DFT results

[r²SCAN] Hf5Ru [P4/mmm]: DOS within ~0.2 eV of E_F = 0.939 states/eV per atom
[r²SCAN] tetragonal Cu2Si2U [I4/mmm, #139]: DOS within ~0.2 eV of E_F = 0.562 states/eV per atom, spin polarization ratio near the Fermi energy = 65.68 %, maximum local spin moment = 2.332 μ_B [measured: ordered moment 2 μB (for U, neutron powder diffraction)]